Simulation summary

CaIn2P2 [P63/mmc], on the lattice of SrIn2P2 / GGA-PBEsol / calculated smallest direct gap: 0.300 eV
monoclinic cobalt monogermanide, +2.4% biaxial strain in the (001) plane, other dimensions held / GGA-PBE / density of states within about 0.2 eV of the Fermi level: 0.609 states/eV per atom
hexagonal palladium silicide, at 5 GPa / GGA-PBE / volume: 14.1 Å³/atom; vs experimental value: Pd2Si (P-62m) at ambient pressure: volume = 13.94 Å³/atom (diffraction)
TaSnS₄ [P2/m] / rev-vdW-DF2 / energy of formation: -0.84 eV/atom
Ga₄TeSe₃ [P3̄m1], P-3m1 order with 0% unlike pairs / DFT-LDA / energy relative to the P-3m1 order with 17% unlike pairs: -0.228 meV/atom
Tb₂Pt₃Ni₄In₁₆ [Cmmm] / GGA-PBE / volume: 21.4 Å³/atom
Al₃Mo₂ [Fmmm] / GGA-PBEsol / density of states within about 0.2 eV of the Fermi level: 0.427 states/eV per atom
BaZnPF [P4/nmm] / LAK / calculated band gap: 1.08 eV